Calculated properties

PBE+D3(BJ) gives SiPI (Ima2) a lowest zone-center optical phonon frequency (negative if imaginary) of 67.71 cm⁻¹.
LDA predicts that 2H-SiGe has a lowest zone-center optical phonon frequency (negative if imaginary) of 66.07 cm⁻¹.
SevenNet-0 (machine-learned potential) predicts that RuZrPb₂O₆ (Fm-3m) has a lowest zone-center optical phonon frequency (negative if imaginary) of -161.8 cm⁻¹.
PET-MAD-S 1.6 (machine-learned potential) predicts that CdS₂ (Pa-3) (in the unit cell of ZnS₂) has a lowest zone-center optical phonon frequency (negative if imaginary) of 24.06 cm⁻¹.
GFN1-xTB (tight binding) gives HfSi₄C₃Ge₂ (I-4m2) (remark: doubtful: it relaxed to a cell whose proportions differ from the given one's by over 8%) a lowest zone-center optical phonon frequency (negative if imaginary) of 66.13 cm⁻¹.
PBEsol gives GeSi₃ (P-4m2) (ε_biax = +1.5% in the (100) plane) a lowest zone-center optical phonon frequency (negative if imaginary) of 118.3 cm⁻¹.
PBEsol predicts that SnMgN₂ (P3m1) has a lowest zone-center optical phonon frequency (negative if imaginary) of 126.0 cm⁻¹.
When unstrained NaSbO3 (R-3) is measured, the refractive index is 1.75 (powder, commercial grade, about 95% pure) and the size of the birefringence is 0.21 (at 589 nm, optically negative, rotary compensator). PBE predicts that ilmenite NaSbO₃ (R-3) (ε_biax = -1.2% in the (0001) plane) has a lowest zone-center optical phonon frequency (negative if imaginary) of 148.3 cm⁻¹, a direction-averaged optical dielectric constant of 3.259, a direction-averaged n(0) of 1.805 and an optical anisotropy Δn (n_e − n_o) of -0.225.
PBEsol predicts that GaInPSb (R3m) has a lowest zone-center optical phonon frequency (negative if imaginary) of 29.59 cm⁻¹.
r2SCAN predicts that Al₂Pd (Fm-3m) has a lowest zone-center optical phonon frequency (negative if imaginary) of 242.7 cm⁻¹.
PBEsol predicts that Ga₃PAs₂ (Imm2) has a lowest zone-center optical phonon frequency (negative if imaginary) of 75.84 cm⁻¹.
PET-OMAD-S (machine-learned potential) predicts that Al₄Sb₃As (Amm2) (ε_biax = +1.6% in the (001) plane) has a lowest zone-center optical phonon frequency (negative if imaginary) of 52.65 cm⁻¹.
PET-MAD-S 1.6 (machine-learned potential) gives ScAs2S4I (P4/mmm) a lowest zone-center optical phonon frequency (negative if imaginary) of -42.63 cm⁻¹.
PBE predicts that PdK₂C₂ (P-3m1) (+1.2% strain applied along the [0001] axis) has a lowest zone-center optical phonon frequency (negative if imaginary) of 53.78 cm⁻¹.
PBE predicts that L12 Pt₃Sc (Pm-3m) has a lowest zone-center optical phonon frequency (negative if imaginary) of 116.3 cm⁻¹.
PBEsol predicts that GaMg₃C (Pm-3m) has a lowest zone-center optical phonon frequency (negative if imaginary) of 134.3 cm⁻¹.
PBEsol predicts that Cd3HgSe4 (P3m1) has a lowest zone-center optical phonon frequency (negative if imaginary) of 21.35 cm⁻¹.
GFN1-xTB (tight binding) predicts that HfSi5N8 (R-3m) has a lowest zone-center optical phonon frequency (negative if imaginary) of 136.7 cm⁻¹.
r²SCAN+D4 gives wurtzite InP (+2% [0001] uniaxial strain, lateral dimensions fixed) a lowest zone-center optical phonon frequency (negative if imaginary) of 55.61 cm⁻¹.
PBE predicts that a two-dimensional structure of ZrHfSe₄ (+3% in-plane biaxial strain) has a lowest zone-center optical phonon frequency (negative if imaginary) of 46.07 cm⁻¹.
PET-MAD-S 1.6+D3(BJ) (machine-learned potential) predicts that AlGaN₂ (R-3m) has a lowest zone-center optical phonon frequency (negative if imaginary) of 203.5 cm⁻¹.
PET-OMat-S (machine-learned potential) predicts that SnSi5C4Ge2 (Pmm2) has a lowest zone-center optical phonon frequency (negative if imaginary) of 81.81 cm⁻¹.
PBE predicts that Al₂NP (P-4m2) (ε_biax = +0.8% in the (110) plane) has a lowest zone-center optical phonon frequency (negative if imaginary) of 208.5 cm⁻¹.
PBE gives WC-type MoC ([1-100]–[11-20] shear strain: +1.5%) a lowest zone-center optical phonon frequency (negative if imaginary) of 516.9 cm⁻¹.
r2SCAN gives A15 V₃Ge a lowest zone-center optical phonon frequency (negative if imaginary) of 144.6 cm⁻¹.
PBEsol gives In₂CS (P3m1) (+2% biaxial strain parallel to (0001), zero out-of-plane strain) a lowest zone-center optical phonon frequency (negative if imaginary) of 66.83 cm⁻¹.
PBEsol gives a sheet of InGaS2 (+0.5% biaxial strain in its plane) a lowest zone-center optical phonon frequency (negative if imaginary) of 53.79 cm⁻¹.
Measurements on unstrained TiBaO3 (P4mm) find an electronic permittivity of 5.76 (square of refractive index). Measurements on unstrained TiBaO3 (orthorhombic, Amm2) find a refractive index of 2.395 (at 589 nm, least principal value). PBEsol gives orthorhombic perovskite TiBaO₃ (ε_biax = +1.2% in the (001) plane) a lowest zone-center optical phonon frequency (negative if imaginary) of -167.0 cm⁻¹, a direction-averaged optical dielectric constant of 5.979 and a direction-averaged n(0) of 2.445.
PET-MAD-S 1.6 (machine-learned potential) gives HfOS (P213) a lowest zone-center optical phonon frequency (negative if imaginary) of 107.3 cm⁻¹.
r2SCAN predicts that Ga4PAs3 (Amm2) (-3% biaxial strain in the (001) plane) has a lowest zone-center optical phonon frequency (negative if imaginary) of 59.36 cm⁻¹.
PBE gives MoHfLi₂O₆ (R3) a lowest zone-center optical phonon frequency (negative if imaginary) of 142.2 cm⁻¹, a direction-averaged optical dielectric constant of 5.599, a direction-averaged n(0) of 2.366 and an optical anisotropy Δn (n_e − n_o) of 0.029.
PBEsol gives R8 Si (ε_biax = -1% in the (0001) plane) a lowest zone-center optical phonon frequency (negative if imaginary) of 113.5 cm⁻¹.